Mg6Pd8SbAs (P2/m), +1% biaxial strain in the (001) plane by DFT (PBEsol) → volume per atom 16.0 Å³ per atom
EuPd2Si2 (P4/nmm) by DFT (PBEsol) → volume per atom 17.4 Å³ per atom
La2CuO4 (Cmce) by DFT (PBEsol) → volume per atom 13.3 Å³ per atom [measured: volume 13.63 Å³/atom (diffraction)]
Na₂Ge₂Se₅ (P2₁/c) by r2SCAN+rVV10 → volume per atom 28.0 Å³ per atom [measured: Na2Ge2Se5 (Pna21): volume 26.54 Å³/atom (293 K, diffraction)]
Ag₅Au₂ (C2/m), -1% biaxial strain in the (100) plane by PET-OMAD-S (machine-learned potential) → volume per atom 16.6 Å³ per atom
ordered In₀.₂Al₀.₄Ga₀.₄Sb (Cc) by HSE06 hybrid DFT → volume per atom 30.2 Å³ per atom
LaZn₄Ga₂ (Cmmm), at 5 GPa by HSE12s → volume per atom 17.6 Å³ per atom
CrPd₅Te (P4/mmm), at 16 GPa by DFT (PBEsol) → volume per atom 15.1 Å³ per atom